Calculated properties

ordered Cd$_{0.5}$Hg$_{0.5}$S$_{0.5}$Se$_{0.5}$ (No. 160) was studied in PET-OMAD-S (machine-learned potential), where its cell volume per atom equals 26.7 Å³/atom.

ordered Sr$_{0.5}$Ba$_{0.5}$TiO$_{3}$ (No. 123) was studied in CHGNet 0.3.0 (machine-learned potential), where its cell volume per atom equals 12.7 Å³/atom.

Pd$_{6}$Ge$_{2}$Si (No. 189) (under biaxial strain of +3.6% in the (0001) plane) was studied in PET-MAD-S 1.6 (machine-learned potential), where its cell volume per atom equals 14.7 Å³/atom.

CsO$_{3}$Cl (No. 62) was studied in r²SCAN, where its cell volume per atom equals 21.9 Å³/atom. Experimentally, CsO3Cl (R3m) has a volume of 19.67 Å³/atom (298 K, diffraction).

PdCoOSe (R3m) (-0.75% uniaxial strain along [0001]) was studied in GGA-PBEsol, where its cell volume per atom equals 13.7 Å³/atom.

Within GGA-PBE, ZrSiO$_{4}$ (No. 216) is found to have a cell volume per atom of 23.8 Å³/atom. In experiments on ZrSiO4 (I41/amd), the volume is 10.94 Å³/atom (diffraction).

Within GGA-PBE, CuGaSSe (No. 25) (under biaxial strain of -1% in the (001) plane) is found to have a cell volume per atom of 20.9 Å³/atom.

Eu$_{2}$Pd$_{2}$Sn (No. 127) was studied in PBE+U, where its cell volume per atom equals 25.1 Å³/atom.

Nb$_{8}$C$_{3}$N$_{5}$ (No. 47) (under biaxial strain of +1.5% in the (001) plane) was studied in GGA-PBE, where its cell volume per atom equals 11.2 Å³/atom.

Within LDA, B2 TiRu (No. 221) (under 1.5 GPa pressure) is found to have a cell volume per atom of 13.7 Å³/atom. When TiRu (Pm-3m) at ambient pressure is measured, the volume is 14.47 Å³/atom (diffraction).

Within GGA-PBE, AgNi2Al (P3m1) (-3.6% biaxial strain in the (10-10) plane) is found to have a cell volume per atom of 13.2 Å³/atom.

Within PET-OMat-S (machine-learned potential), M'-YTaO$_{4}$ (-1% strain applied along the [010] axis) is found to have a cell volume per atom of 12.5 Å³/atom. In the lab, unstrained YTaO4 (P2/c) shows a volume of 12.21 Å³/atom (diffraction).